{"compound": "Ba8Ti3SiS16", "space_group": "#6", "method": "r2SCAN with independent particles and HSE06's gap, where absorption reaches 1 per μm", "photon energy at which the absorption coefficient reaches 1 μm⁻¹ [eV]": 3.23}
{"compound": "Cs2CdTiSe4", "space_group": "#70", "method": "r2SCAN with independent particles and HSE06's gap", "high-frequency dielectric constant ε_∞ in the independent-particle approximation": 4.38, "Abbe number (ν_d)": 10.8, "spread of the absorption onset energy E_onset between polarisations [eV]": 0.10, "photovoltaic efficiency limit for an absorber thickness of 500 nm [%]": 2.2, "α(589 nm) [per μm]": 0.00}
{"compound": "Ca6ZrO8", "space_group": "#225", "method": "HSE", "calculated band gap E_g [eV]": 5.76}
{"compound": "NaLi2NiGe3", "space_group": "#63", "method": "r2SCAN+rVV10", "maximum Drude plasma frequency [eV]": 4.80, "ratio of the largest to the intermediate principal plasma frequency": 3.3}
{"compound": "BaIr2BP", "space_group": "#129", "method": "r²SCAN", "electrical resistivity at 300 K [μΩ-cm]": 58.3}
{"compound": "CsMgCl3", "space_group": "#194", "method": "r2SCAN+rVV10", "crystallographic density D_x [g cm⁻³]": 3.19, "E_compound − E_competing phases [meV/atom]": -26, "atomisation energy per atom [eV/atom]": 3.66, "lab value": "density = 3.07 g/cm³ (hexagonal, CsNiCl3 type, single crystal, directly measured density)"}
{"compound": "PdBi2", "space_group": "#225", "method": "r²SCAN", "magnetic moment [Bohr magnetons per atom]": 0.00}
{"compound": "NaN3", "space_group": "#119", "method": "r²SCAN", "magnetic moment [Bohr magnetons per atom]": 0.00}
{"compound": "ordered CaMg0.5Cd0.5", "space_group": "#225", "method": "r²SCAN", "bandwidth of hyperbolic dispersion [eV]": 0.00, "chroma C*": 7, "L* value": 78, "a*": -2, "CIELAB b*": -7, "smallest principal plasma frequency ħω_p [eV]": 5.76}
{"compound": "CsPb2ClF4", "space_group": "P4mm", "method": "r2SCAN+rVV10", "max. k_t² [%]": 7.1, "maximum longitudinal piezoelectric strain coefficient [pC/N]": 33.8, "maximum longitudinal piezoelectric stress coefficient [C/m2]": 0.78, "largest g_33 over all crystal orientations [mV m/N]": 184.6, "hydrostatic piezoelectric coefficient d_h [pC/N]": 4.7, "highest piezoelectric charge constant in shear [pC/N]": 85.4}
{"compound": "antiperovskite Sc3SnC", "method": "GGA-PBEsol", "300 K nanowire resistivity for a square cross section 8 nm on a side [μΩ-cm]": 54.7, "weight resistivity due to phonon scattering (T = 300 K) [μΩ cm g/cm³]": 110.0}
{"compound": "BaZnSiO4", "space_group": "I-4", "method": "r²SCAN", "magnetic moment [Bohr magnetons per atom]": 0.00}
{"compound": "Cs2LiCl3", "space_group": "#63", "method": "r2SCAN+rVV10", "ferroelectric double-well depth [meV/atom]": 0.0, "energy barrier for polarization reversal [meV/atom]": 0.0}
{"compound": "BaSn2OF4", "space_group": "I4/mmm", "method": "r2SCAN+rVV10", "volume per atom [A^3/atom]": 17.1}
{"compound": "LiCo4AlO8", "space_group": "#216", "method": "r2SCAN, of the electrons alone, at long wavelengths", "index of refraction (n)": 2.409, "optical birefringence": 0.000}
{"compound": "BaAc3Au4", "space_group": "#6", "method": "r2SCAN+rVV10", "ΔH_f [eV/atom]": -0.82}
{"compound": "HfTcSi", "space_group": "#189", "method": "r2SCAN with spin-orbit coupling", "mean spin-splitting energy ⟨ΔE⟩ at E_F (r²SCAN) [meV]": 46}
{"compound": "NaCaBO3", "space_group": "P63/mmc", "method": "r²SCAN", "ΔH_f [eV/atom]": -2.72}
{"compound": "BrF3", "space_group": "#19", "method": "r2SCAN+D4", "ΔH_f [eV/atom]": -0.93}
{"compound": "GaNH2", "space_group": "P-3m1", "method": "the Wannier-Mott model (on r2SCAN's masses and permittivity)", "Wannier-Mott exciton binding energy [eV]": 0.265, "a_exc (Wannier-Mott) [Å]": 7.9}
{"compound": "wolframite-type FeVO4", "space_group": "#13", "method": "r2SCAN+U", "volume per atom [A^3/atom]": 9.9, "lab value": "FeVO4 (Cmcm): volume = 11.86 Å³/atom (diffraction)"}
{"compound": "Ni2InSbO6", "space_group": "#146", "method": "r2SCAN+U", "ΔH_f [eV/atom]": -1.55}
{"compound": "YRh4Be6", "space_group": "#187", "method": "r²SCAN", "magnetic moment [Bohr magnetons per atom]": 0.00}
{"compound": "Li2ZnZrO4", "space_group": "#44", "method": "r²SCAN", "crystallographic density D_x [g cm⁻³]": 4.88, "atomisation energy per atom [eV/atom]": 5.29}
{"compound": "BaCuSn2", "space_group": "#63", "method": "r2SCAN, from the optical spectrum", "plasma frequency of the Drude term [eV]": 4.18}
{"compound": "KTl4Se2I", "space_group": "#140", "method": "r2SCAN+rVV10", "ΔH_f [eV/atom]": -0.72}
{"compound": "hexagonal BaVS3", "space_group": "#194", "method": "r²SCAN", "volume per atom [A^3/atom]": 22.4, "lab value": "volume = 21.97 Å³/atom (diffraction)"}
{"compound": "Na2CdSnS4", "space_group": "#121", "method": "r²SCAN", "remark": "without LO-TO splitting", "highest Γ-point phonon frequency [cm-1]": 346}
{"compound": "NaBP2O7", "space_group": "Pcca", "method": "r²SCAN", "electronic dielectric constant": 2.14}
{"compound": "Li3Ge", "space_group": "Fm-3m", "method": "r²SCAN", "volume per atom [A^3/atom]": 14.9}
{"compound": "SrSbH", "space_group": "#11", "method": "r2SCAN+rVV10", "volume per atom [A^3/atom]": 25.6}
{"compound": "GaHF2", "space_group": "#107", "method": "the Bethe-Salpeter equation (on r2SCAN's bands)", "BSE binding energy of the lowest singlet exciton [eV]": 1.200, "E(first bright exciton) − E(S_1) [meV]": 0.000, "total oscillator strength of the lowest bright exciton [per nm³]": 1.97, "f_osc (first bright exciton, optimal polarization) [per nm³]": 5.9, "singlet–triplet exchange splitting of the lowest exciton [meV]": 861.3}